Computed values

crystal & space group & system & method & result & experimental value \\
\hline
Na3Cd4VS8 & P-4 & (110) surface & r2SCAN+rVV10 & γ_surf 0.5 J/m² & - \\
AgHg₆InSi₄O₄F₂₄ & P1 & - & r2SCAN & net spin moment 0.0 μB per atom & - \\
lithium selenide & I4₁md & - & r2SCAN & compression modulus 23 GPa & - \\
MoCoPd₃P₅ & P2₁ & - & r2SCAN+rVV10 & volumetric mass density 7.01 g cm⁻³; signed distance to the hull of all other phases (positive above) 88 meV/atom; energy of cohesion 4.68 eV per atom; density of states at the Fermi energy 0.29 per eV per atom & - \\
MgCr₆Sn & Cmcm & - & r2SCAN & net spin moment 0.0 μB per atom & - \\
Zr₈CoPd₈Pb₇Bi (0001) & R3m & - & r2SCAN & γ_surf 1.3 J/m² & - \\
Bi₄Se₅ & P3̄m1 & - & r2SCAN & volumetric mass density 7.39 g cm⁻³; signed distance to the hull of all other phases (positive above) 3 meV/atom; energy of cohesion 2.81 eV per atom; density of states at the Fermi energy 0.03 per eV per atom & - \\
Ni₃In & P6₃/mmc & double counting: fixed, bands: r2scan, kelvin: 600 & r2SCAN+DMFT at 600 K with a fixed double counting, paramagnetic & band gap of the paramagnetic state from DMFT 0.0 eV & Ni3In (P63/mmc): band gap 0 eV (a metal, no gap) \\
ScNi4Be8 & I4/mmm & compare: mixture & LDA & V_0 (LDA) 9.12 Å3/atom; E_f (LDA) -0.364 eV per atom & - \\
B₆O₃N₄ & Fdd2 & - & HSE06 & theoretical minimum direct band gap 5.84 eV & - \\
Cu₂SiS₃ & Cmc2₁ & - & r2SCAN & theoretical bandgap energy 1.5 eV & Cu2SiS3 (Cc): band gap 2.56 eV (powder) \\
HoCoB₅O₁₀ & P2₁/c & - & r2SCAN+U & compression modulus 165 GPa & - \\
Be₄As₂S & P4₂/nmc & - & r2SCAN+rVV10 & compression modulus 88 GPa & - \\
cubic barium fluoride & - & - & r2SCAN & volumetric mass density 4.90 g cm⁻³; signed distance to the hull of all other phases (positive above) -848 meV/atom; energy of cohesion 5.45 eV per atom & density 4.886 g/cm³ (fluorite, 298 K, X-ray density), cohesive energy 366.7 kcal/mol \\
Hg₂ZnS₃ & Pc & - & r2SCAN+rVV10 & net spin moment 0.0 μB per atom & - \\
Co₂Ni₄B & P2₁/c & - & r2SCAN & signed distance to the hull of all other phases (positive above) 39 meV/atom; density of states at the Fermi energy 0.70 per eV per atom & - \\
AgHg2InSe4 & I-42m & (001) surface & r2SCAN+rVV10 & γ_surf 0.2 J/m² & - \\
WCoBe & Cmcm & - & r2SCAN & volumetric mass density 12.39 g cm⁻³; energy of cohesion 5.63 eV per atom; density of states at the Fermi energy 0.65 per eV per atom & - \\
Hf₆Zr₂C & Pmn2₁ & - & r2SCAN & average volume per atom 21 Å3/atom & - \\
Cu₂Ru₂O₅ & P1 & - & r2SCAN & volumetric mass density 7.09 g cm⁻³; signed distance to the hull of all other phases (positive above) 75 meV/atom; energy of cohesion 4.73 eV per atom; density of states at the Fermi energy 0.32 per eV per atom & - \\
FeVO₃ & R3̄ & transition: Curie & HSE06 fit to orders, Monte Carlo & HSE06 Curie temperature by total-energy mapping 483 K & FeVO3 (phase not stated): Curie temperature 445 K (approximate; small spontaneous net moment vanishes, vibrating coil magnetometer) \\
ScInHfS₅ & Cm & - & r2SCAN+rVV10 & volumetric mass density 4.60 g cm⁻³; signed distance to the hull of all other phases (positive above) 73 meV/atom; energy of cohesion 5.15 eV per atom & - \\
Sr3PtTe4 & P-1 & - & r2SCAN & volumetric mass density 5.86 g cm⁻³; signed distance to the hull of all other phases (positive above) 273 meV/atom; energy of cohesion 3.87 eV per atom & - \\
Cu₃InAlBi₃ & P1̄ & - & r2SCAN+rVV10 & volumetric mass density 8.36 g cm⁻³; signed distance to the hull of all other phases (positive above) 47 meV/atom; energy of cohesion 3.37 eV per atom; density of states at the Fermi energy 0.19 per eV per atom & - \\
Mn2WGa & Fm-3m & - & r2SCAN+rVV10 & volumetric mass density 10.75 g cm⁻³; energy of cohesion 4.58 eV per atom; density of states at the Fermi energy 0.395 per eV per atom & - \\
Pd₂AuGaO₅ & C2/m & - & r2SCAN+rVV10 & highest magnetic moment on any atom 0.25 μB; saturation magnetic polarisation J_s 0.02 T; magnitude of the spin polarization at the Fermi level 33 %; lowest energy among non-FM spin configurations, referenced to FM -8 meV per magnetic atom & - \\
Nb₃VN₄ (0001) & P6₃/mmc & - & r2SCAN & work function Φ 3.6 eV & - \\
BeSi₂O₅ & Aem2 & - & HSE06 & theoretical minimum direct band gap 8.05 eV & - \\
olivine-type Mg₂GeS₄ & - & - & G0W0 with the Bethe-Salpeter equation (from r2SCAN) & lowest direct excitonic transition energy from G₀W₀ and the Bethe–Salpeter equation 3.98 eV; theoretical E_b of the optical-gap exciton 0.39 eV & - \\
Si2O3Se & Ima2 & (011) surface & r2SCAN & γ_surf 1.0 J/m² & - \\
Co₃C₂ & P3̄m1 & - & r2SCAN & average volume per atom 10 Å3/atom & - \\
NaBaBO₃ & C2/m & - & r2SCAN & volumetric mass density 4.50 g cm⁻³; signed distance to the hull of all other phases (positive above) -36 meV/atom; energy of cohesion 5.71 eV per atom & - \\